rhombohedral ordered Cd₀.₅Zn₀.₅S₀.₅Se₀.₅ (R3m), +1% (0001) biaxial strain by PBEsol+U => energy difference ΔE with respect to the unstrained lattice 1.402 meV/atom, average in-plane stress (σxx + σyy)/2 (tensile > 0) 0.981 GPa
SnZnO₂, two-dimensional crystal by DFT-PBEsol => electron affinity χ 2.61 eV
rhombohedral Na₂FCl (R-3m) by PET-MAD-S 1.6 (machine-learned potential) => cell volume per atom 16.8 A^3/atom
monoclinic Nb₂O₅ (niobium(V) oxide) (P2₁/m) by DFT-PBE (remark: doubtful: it includes the strain energy of another functional's geometry) => heat of formation -2.58 eV per atom [experiment: Nb2O5 (phase not stated): formation enthalpy = -1940 kJ/mol, or -2.87 eV/atom (298 K)]
monoclinic ordered CuMnAs₀.₅Sb₀.₅ (P2₁/m), -4.5% strain applied along the [100] axis by SevenNet-0 (machine-learned potential) => cell volume per atom 16.1 A^3/atom
InBAs2 (R3m), on the lattice of InBP2 by rSCAN => density of states within about 0.2 eV of the Fermi energy 0.089 states/eV per atom
TaVS5 (I4mm), at 0.5 GPa by PW91 => calculated band-gap energy 0.00 eV
trigonal ordered Cd₀.₅Hg₀.₅S (P3m1) by PET-OMat-S (machine-learned potential) => cell volume per atom 26.6 A^3/atom
trigonal Ga₃PAs₂ (P3m1) by DFT-PBE => cell volume per atom 23.1 A^3/atom
InGaAlSb3 (P3m1) by DFT-PBE => D_calc 4.955 g/cm3, average nearest-neighbor distance ⟨dNN⟩ 2.720 angstrom, a 4.499 angstrom, lattice parameter c 11.03 angstrom, average of the 4 shortest interatomic distances from the Sb site 2.757 angstrom
rhombohedral ordered ScIn₀.₅Ga₀.₅O₃ (R32), ordering with R32 symmetry, 0% of pairs unlike by optB88-vdW (remark: doubtful: it includes the strain energy of another functional's geometry) => total-energy difference E − E(ordered R3) 1.394 meV/atom
orthorhombic ordered YSc₀.₅Al₀.₅N₂ (Pmm2) by PET-OMAD-S (machine-learned potential) (remark: without LO-TO splitting) => maximum zone-center phonon frequency (no LO-TO splitting) 653 1/cm
zinc-blende cadmium telluride, +2.4% strain applied along the [001] axis by Stillinger-Weber (force field) => cell volume per atom 34.8 A^3/atom [experiment: unstrained CdTe (F-43m): volume = 34.01 Å³/atom (diffraction)]
ilmenite silver bismuthate, -2.4% (0001) biaxial strain by PET-OMAD-S (machine-learned potential) => energy difference ΔE with respect to the unstrained lattice 9.118 meV/atom, average in-plane stress (σxx + σyy)/2 (tensile > 0) -4.185 GPa
cubic LiH (lithium hydride) (Fm-3m), uniaxial strain ∥ [111]: +1.6%, transverse dimensions constant by PBEsol+D3(BJ) (remark: without LO-TO splitting) => maximum zone-center phonon frequency (no LO-TO splitting) 686 1/cm [experiment: unstrained LiH (Fm-3m): highest zone-centre phonon = 592 cm⁻¹ (zone-centre TO phonon)]
orthorhombic AlInMgO₄ (Imma), -2.25% (001) biaxial strain by PBE+D3(BJ) => calculated minimum direct band gap 2.877 eV
Hf2Si3C5 (R3m) by DFT-r2SCAN => density of states within about 0.2 eV of the Fermi energy 0.242 states/eV per atom
trigonal ZnCdMgS₃ (P3m1), +1.2% (0001) biaxial strain by HSE06@PBE => calculated minimum direct band gap 2.545 eV
rock-salt AgCl (Fm-3m) by DFT-PBEsol => arithmetic mean of the Voigt and Reuss shear moduli 7.59 GPa, modulus of elasticity (Hill average) 21.82 GPa, elastic constant C11 79.70 GPa, elastic constant C12 46.96 GPa, elastic constant C44 4.28 GPa [experiment: shear modulus = 7.099 GPa (face centered cubic), Young's modulus = 20 GPa, C11 = 60 GPa (NaCl structure), C12 = 36.2 GPa (single crystal, 293 K, ultrasonic), C44 = 6.25 GPa (single crystal, 293 K, ultrasonic)]
trigonal Mg₂NF (P-3m1) by DFT-PBE => cell volume per atom 12.0 A^3/atom [experiment: Mg2NF (I41/amd): volume = 11.00 Å³/atom (diffraction)]
GeBi2Sb2Te7 (P-3m1), +3% biaxial strain in the (0001) plane by rev-vdW-DF2 => energy difference ΔE with respect to the unstrained lattice 11.37 meV/atom, average in-plane stress (σxx + σyy)/2 (tensile > 0) 1.826 GPa
VPtSSe3 (P3m1), +1.6% biaxial strain in the (0001) plane by DFT (LDA) => density of states within about 0.2 eV of the Fermi energy 0.428 states/eV per atom, spin polarisation near the Fermi level 71.59 %, maximum atom-resolved spin moment 1.184 Bohr magnetons
trigonal K₃ClI₂ (P-3m1), +2.4% (11-20) biaxial strain by DFT-r2SCAN (remark: without LO-TO splitting) => maximum zone-center phonon frequency (no LO-TO splitting) 150 1/cm
Nb3ZrO8 (I-42m), +0.75% biaxial strain in the (110) plane by DFT-PBEsol => lattice parameter c 10.19 angstrom
orthorhombic ZrO₂ (zirconium dioxide) (Pca2₁) by DFT (LDA) => energy relative to the fluorite phase -10.36 meV/atom
tetragonal Ti₂CN (P4/mmm) by DFT-PBE => D_calc 5.125 g/cm3, average nearest-neighbor distance ⟨dNN⟩ 2.144 angstrom, a 3.032 angstrom, lattice parameter c 4.290 angstrom, average of the 6 shortest interatomic distances from the Ti site 2.144 angstrom
LuAu2In (Fm-3m) by DFT-r2SCAN (remark: doubtful: it includes the strain energy of another functional's geometry) => heat of formation -0.74 eV per atom
β-silicon nitride, +2% (0001) biaxial strain by rSCAN => calculated band-gap energy 4.92 eV [experiment: unstrained Si3N4 (amorphous): band gap = 5.0 eV (stoichiometric)]
AlCr₂B₂ MAB phase by DFT-PBEsol => density of states within about 0.2 eV of the Fermi energy 0.470 states/eV per atom
monoclinic AlSc₄YN₆ (C2) by SevenNet-l3i5 (machine-learned potential) => cell volume per atom 11.7 A^3/atom
trigonal MoNbN₂ (P-3m1) by DFT-PBEsol => a 2.867 angstrom, lattice parameter c 5.721 angstrom, D_calc 8.844 g/cm3, average nearest-neighbor distance ⟨dNN⟩ 2.178 angstrom, min. Nb–1NN distance 2.206 angstrom, longest center-to-vertex distance in the Nb coordination polyhedron 2.206 angstrom
monoclinic ordered Hf₀.₂₅Ti₀.₇₅O₂ (C2/m), +3.6% (001) biaxial strain, out-of-plane dimension fixed by DFT-HSE06 => calculated minimum direct band gap 3.178 eV